Simulation summary

| Crystal | Symmetry | System | Method | Remark | Volume [Å³/atom] | experiment |
|---|---|---|---|---|---|---|
| HfSiSe | P4/nmm | - | DFT (LDA) | - | 17.3 | volume 18.27 Å³/atom (diffraction) |
| tetragonal AlScBi$_{2}$O$_{6}$ | P4/mmm | - | DFT (PBEsol) | - | 11.8 | - |
| trigonal ordered Ga$_{0.5}$Al$_{0.5}$N | P3m1 | -2.4% biaxial strain parallel to (0001) | revPBE | - | 11.2 | - |
| hexagonal MnNb$_{4}$S$_{8}$ | P6$_{3}$/mmc | - | DFT (PBEsol) | not the ground state | 17.1 | volume 18.39 Å³/atom (diffraction) |